Crystal  Symmetry  System  Theory  Remark  Result  observed
Lu6TeO12  R-3  on the lattice of Sc6TeO12  SOGGA11  -  hole conductivity effective mass (directional harmonic mean) 2.654 m_e  -
AuSi4  Ccce  -  rSCAN  -  formation energy per atom 0.4 eV per atom  -
chalcopyrite silver aluminum sulfide  -  -  LDA  -  volume per atom 20 A^3/atom  volume 20.80 Å³/atom (diffraction)
VRh  P4/mmm  -  SCAN  -  electronic density of states near the Fermi level (within about 0.2 eV) 1.038 states/eV per atom; mean carrier speed at the Fermi energy 4.484 10⁵ m/s  -
C15 TiCo2  -  -  PBEsol  -  electronic density of states near the Fermi level (within about 0.2 eV) 1.377 states/eV per atom  -
CaPd3Ge  Imma  -  HSE06  doubtful: it relaxed to a cell whose proportions differ from the given one's by over 8%  calculated bandgap 0.0 eV  -
Fe2CoPt  I4/mmm  -  PBEsol  -  ρ_calc 12.52 g/cm^3; nearest-neighbor distance averaged over all atoms 2.577 Å; unit-cell parameter a 3.654 Å; length of lattice vector c 7.268 Å; mean Pt-site bond distance (CN = 12) 2.579 Å  -
Fe2Mn7  P-62m  -  PET-OMat-S (machine-learned potential)  -  elastic constant C44 88.03 GPa; ν_H 0.251; longitudinal sound speed in the polycrystalline material 5.924 km s⁻¹; transverse sound velocity v_t of the polycrystalline aggregate 3.416 km s⁻¹; θ_D from the mean sound velocity 511.1 K  -
SnS2 (tin disulfide)  R-3m  (10-10) plane strained biaxially by +1.5%, remaining dimensions unchanged  rev-vdW-DF2  -  E(ε) − E(0) 2.419 meV/atom; mean in-plane stress (negative in compression) 1.193 GPa  -
Ag3TlHfS4  P-43m  -  r2SCAN  -  hole conductivity effective mass (directional harmonic mean) 0.803 m_e; Voigt–Reuss–Hill shear modulus 4.55 GPa; polycrystalline Young's modulus (Hill) 13.10 GPa; elastic constant C11 58.28 GPa; elastic constant C12 25.62 GPa  -
Sc5RuAu4  P4/mmm  -  SCAN+rVV10  -  volume per atom 18 A^3/atom  -
IrCo6Ni5  Cmmm  +3% uniaxial strain parallel to [001]  r2SCAN  -  electronic density of states near the Fermi level (within about 0.4 eV) 0.839 states/eV per atom; spin polarisation of the electronic states near the Fermi level -60.13 %; largest single-site spin moment (m_max) 2.037 μB; E(ε) − E(0) 5.959 meV/atom; σ (uniaxial, tension positive) 5.880 GPa  -
Mn3Ge  P63/mmc  -  AM05  -  net magnetization 1.1 Bohr magnetons per atom  Mn3Ge (D0_22, I4/mmm): saturation moment per atom 0.23 μB (298 K, composition Mn3.4Ge)
LaBiO3  C2/m  -  LDA  doubtful: it includes the strain energy of another functional's geometry  formation energy per atom -2.5 eV per atom  -
AuCu3-type PuAl3  -  -  HSE06  not the ground state  volume per atom 19 A^3/atom  -
K2TeBr4I2  C2/m  -  HSEsol  -  calculated bandgap 2.5 eV  -
Ge4RuCo4Ni  P4/mmm  -  PET-OMat-S (machine-learned potential)  without LO-TO splitting  highest-frequency Γ mode without LO–TO splitting 256 cm⁻¹  -
MoWIr2Co4  Amm2  -  mBEEF  -  net magnetization 0.4 Bohr magnetons per atom  -
NbCo2Cu3Al2  P3m1  -  SevenNet-0 (machine-learned potential)  -  minimum optical phonon frequency ω_min at the Γ point (imaginary modes negative) 94.55 cm⁻¹  -
cubic nickel oxide  -  (001)-plane biaxial strain: +0.8%  PBEsol  not the ground state; doubtful  minimum optical phonon frequency ω_min at the Γ point (imaginary modes negative) 309.0 cm⁻¹  -
IrRh3Al12  Imm2  -  PBEsol  -  volume per atom 15 A^3/atom  -
pyrite palladium diselenide  -  -  PBEsol  -  longitudinal sound speed in the polycrystalline material 4.136 km s⁻¹; transverse sound velocity v_t of the polycrystalline aggregate 1.786 km s⁻¹; θ_D from the mean sound velocity 223.6 K  -
TaAlF5  Immm  -  r2SCAN  doubtful: a missing or small moment may come from starting with too little spin, or none  ρ_calc 5.667 g/cm^3; nearest-neighbor distance averaged over all atoms 1.852 Å; unit-cell parameter a 3.646 Å; b lattice parameter 6.318 Å; length of lattice vector c 7.707 Å; mean Ta-site bond distance (CN = 6) 2.181 Å  -
ThCuNO  P4/nmm  -  MACE-MPA-0 (machine-learned potential)  without LO-TO splitting  highest-frequency Γ mode without LO–TO splitting 522 cm⁻¹  -
Pb2HFBr2  P-4m2  -  MS2  -  electron band mass 0.36 m_e  -
MnCoLi2  P4/mmm  -  PBEsol+SOC  -  net magnetization 1.0 Bohr magnetons per atom  -
V4CrCo3  P4/mmm  (001)-plane biaxial strain: -2%  PBEsol  -  net magnetization 0.6 Bohr magnetons per atom  -
Ni9AlSn2  P4/mmm  -  MACE-MPA-0 (machine-learned potential)  without LO-TO splitting  highest-frequency Γ mode without LO–TO splitting 294 cm⁻¹  -
NbAg2  Immm  -  PBEsol  -  volume per atom 17 A^3/atom  -
Ir2CoPt  P4mm  uudd state  PBEsol  doubtful  total energy relative to the calculation initialised with parallel magnetic moments 48.19 meV per Co atom  -
Ti2MoNi  Fm-3m  -  PBEsol  -  volume per atom 14 A^3/atom  -
Ba4PtAg  C2/m  -  HSE06  -  volume per atom 50 A^3/atom  -